r2SCAN gives SnSi3 [Pmma] (-1% uniaxial strain along [001]) a longest distance from Si to its first shell of neighbours of 2.549 Å and a mean transverse strain of 0.299 %.

HSE03 gives Cu3PSe4 [P-43m] (remark: without LO-TO splitting) a highest zone-center phonon frequency of 371 cm⁻¹.

When unstrained NiSi (Pnma) is measured, the volume is 12.15 Å³/atom (diffraction). HISS gives MnP-type NiSi [Pnma] (+0.75% uniaxial strain along [010]) a volume of 12 Å³ per atom.

PBEsol gives Nb6BiSb [Pm-3] a density of states within about 0.4 eV of the Fermi level of 0.705 states/eV per atom, a shear modulus (Hill average) of 82.14 GPa, a Young's modulus (Hill average) of 214.1 GPa, a highest zone-centre vibration of the computed cell of 238.7 cm⁻¹, an energy of mixing from Nb3Sb and Nb3Bi in the Pm-3n structure of 3.050 meV/atom and a Poisson's ratio (Hill average) of 0.303.

r2SCAN predicts that AlGaMgSeSTe2 [P1] (+1.5% biaxial strain in the (010) plane) (remark: doubtful: two programs disagree under PBEsol) has a shortest distance from Ga to its first shell of neighbours of 2.334 Å.

PBEsol gives Ga2AlInAs4 [Amm2] a formation energy of -0.3 eV per atom.

LDA gives Sn2CoI6 [C2/m] (on the lattice of CoPb2I6) a largest spin moment on one atom of 2.260 μB.

In the lab, Sb2SeTe2 (R-3m) shows a volume of 30.32 Å³/atom (302 K, diffraction). r2SCAN+rVV10 predicts that tetradymite-type Sb2SeTe2 has a volume of 31 Å³ per atom.

PBE0 gives AuCuCs2I6 [I4/mmm] a calculated band gap of 2.1 eV.

HSEsol predicts that SnGe8Si3 [Pmm2] has a volume of 22 Å³ per atom.

r2SCAN gives Mn2BiS [R-3m] a density of states within about 0.2 eV of the Fermi level of 0.313 states/eV per atom, a mean Fermi velocity of 5.998 10⁵ m/s, a spin polarisation near the Fermi level of -4.71 % and a largest spin moment on one atom of 4.372 μB.

In the lab, unstrained ScS (Fm-3m) shows a band gap of 0 eV (metallic, no gap). HSE12+SOC gives ScS [P-6m2] (on the lattice of ScSe) a calculated band gap of 0.0 eV.